DFT results

GdNiO3 (gadolinium nickelate) in Pnma, (100)-oriented surface, 5.5-Å-thick slab by HSE06 (remark: doubtful: it includes the strain energy of another functional's geometry) → E_surf 1.1 J/m²
Fe6CoPd in R-3m by r²SCAN → density of states within about 0.4 eV of the Fermi energy 0.506 states/eV per atom, spin polarization ratio near the Fermi energy -47.27 %, largest atomic spin magnetic moment 3.089 μ_B
Ga2GeO5 in Pnnm, W substituting for Ge, 1 in 4 by DD-PBE0 → theoretical width of the largest electronic gap close to E_F 3.303 eV, theoretical E_LUMO − E_HOMO 2.047 eV, total spin moment m_s of the cell 2 μ_B
CaCuO2 in P4/mmm, F substituting for O, 1 in 16 by BEEF-vdW (remark: doubtful: it includes the strain energy of another functional's geometry) → substitution energy -1.5 eV
ordered InP0.875As0.125 in Pmmm, neutral missing phosphorus atom (v_P) (site 3 of 4), calculated in a cell of 32 atoms by LDA → density of states within about 0.4 eV of the Fermi energy 0.407 states/eV per atom
RbLaSe2 in R-3m, (11-20)-oriented surface, 8.8-Å-thick slab by optB88-vdW → conduction band minimum below the vacuum level 2.1 eV
Al2AsBi in I-42d, neutral interstitial arsenic (As_i), supercell size: 32 atoms, reference: pure elements by r²SCAN → E_f 2.6 eV
ordered LiBa0.5Sr0.5Bi in P-3m1, (11-20)-oriented surface, 9.9-Å-thick slab by PBEsol → conduction band minimum below the vacuum level 2.7 eV
Ba2OsInO6 in Fm-3m, neutral missing oxygen atom (v_O), calculated in a cell of 40 atoms by GAM (remark: not the ground state) → total spin moment m_s of the cell 12 μ_B, largest atomic spin magnetic moment 2.023 μ_B
Zr2Pt2AlBi in I-42d, (110)-oriented surface, 4.5-Å-thick slab by HISS+SOC (remark: doubtful: it includes the strain energy of another functional's geometry) → E_surf 1.7 J/m²
NbWRu2Co4 in P4mm by rMS-RPBEl → theoretical energy band gap 0.0 eV
BaCuMnSe3 in Cmcm, (110)-oriented surface, 3.8-Å-thick slab by r²SCAN → E_vac − E_VBM 4.6 eV
HgSe (mercuric selenide) in Pmmn by HSE06 (remark: doubtful: it includes the strain energy of another functional's geometry) → formation energy from the elements -0.2 eV/atom [expt.: HgSe (F-43m): formation enthalpy = -10.4 kcal/mol (298 K)]
Hg4Sr3ZnO8 in R-3m by PBEsol → electron effective mass m* 0.56 m0
CuGaSTe in Cc, (010)-oriented surface, 8.0-Å-thick slab by r²SCAN → conduction band minimum below the vacuum level 3.7 eV
Sn2BiSb3Te8 in Cm, neutral Sn-on-Te antisite (site 7 of 8), 42-atom cell, from the pure elements by SevenNet-0 (machine-learned potential) (remark: doubtful: it includes the strain energy of another functional's geometry) → E_f 0.7 eV
NdCoSi3 in I4mm by HSE06 → net magnetic moment μ 0.6 μ_B/atom
Mo4AlSi3Ge4 in Imm2 by r²SCAN → formation energy from the elements -0.3 eV/atom
CoNi2Ga6 in P-3m1, neutral Co-on-Ni antisite, 36-atom cell by r²SCAN+rVV10 → density of states within about 0.4 eV of the Fermi energy 0.492 states/eV per atom
MgZn2-type UNi2, (10-10)-oriented surface, 4.2-Å-thick slab by r²SCAN → net magnetic moment μ 0.9 μ_B/atom
orthorhombic perovskite potassium niobium oxide, substitutional bismuth impurity at the niobium site (Bi_Nb), 1 out of 6 by HSE06 (remark: doubtful: it includes the strain energy of another functional's geometry) → substitution energy 7.8 eV
Heusler Co2MnGa in Fm-3m, substitutional tungsten impurity at the manganese site (W_Mn), 1 out of 8 by LDA (remark: doubtful: it includes the strain energy of another functional's geometry) → substitution energy 0.1 eV
Hf2Zr3Rh3 in Immm by r²SCAN → length of lattice vector a 3.401 Å, b lattice parameter 4.729 Å, lattice constant c 18.54 Å, mass density 10.46 g/cm^3, average nearest-neighbor distance ⟨d_NN⟩ 2.787 Å, shortest interatomic contact 2.779 Å
IrPTe in Pmn21 by PBEsol → formation energy from the elements -0.5 eV/atom
InBi (indium bismuthide) in P4/nmm by PBEsol → atomic volume 29 Å3/atom [expt.: volume = 29.88 Å³/atom (diffraction)]
ZrIn2 in I41/amd, (001) surface, 13.6 Å film by LDA → work function 4.1 eV
Ga2S2Te in I41md, substitutional tantalum impurity at the gallium site (Ta_Ga), 1 out of 16 by HSE06 → theoretical E_LUMO − E_HOMO 1.377 eV, total spin moment m_s of the cell 2 μ_B, largest atomic spin magnetic moment 1.060 μ_B
ordered Cs0.5Rb0.5Na2As0.75P0.25 in Fmm2 by HSE06 → theoretical energy band gap 0.7 eV
Zr3N2 in R3m, neutral missing nitrogen atom (v_N) (site 1 of 2), N-rich case, periodic cell with 35 atoms by SevenNet-0 (machine-learned potential) → E_f 2.8 eV
Ca2NiTe4O10Cl2 in P-1, neutral missing oxygen atom (v_O) (site 5 of 5), calculated in a cell of 38 atoms by PBEsol → total spin moment m_s of the cell 4 μ_B, largest atomic spin magnetic moment 1.481 μ_B
AgBO2 in I-42d, (110) surface, 4.9 Å film by TASK → conduction band minimum below the vacuum level 2.4 eV
BiAlTe3 in P21/m, (110) surface, 11.1 Å film by r²SCAN+D3(BJ)-ATM → E_vac − E_VBM 5.6 eV